DFT results

With DFT (PBE), we obtain for orthorhombic SbNbO$_{4}$ [Pmn2$_{1}$] a volume of 19 Å³/atom. In experiments on SbNbO4 (Pna21), the volume is 13.47 Å³/atom (diffraction).